topaz-type Al2GeO4F2: calculated and measured properties

### Volume
| source | value | notes |
|---|---|---|
| DFT (PBEsol) | 10.22 Å³/atom | calculated |
| HSE06 hybrid DFT | 10.18 Å³/atom | calculated |
| CHGNet 0.3.0 (machine-learned potential) | 10.52 Å³/atom | calculated |
| r2SCAN meta-GGA | 10.13 Å³/atom | calculated |
| lab | 10.11 Å³/atom | 302 K, diffraction |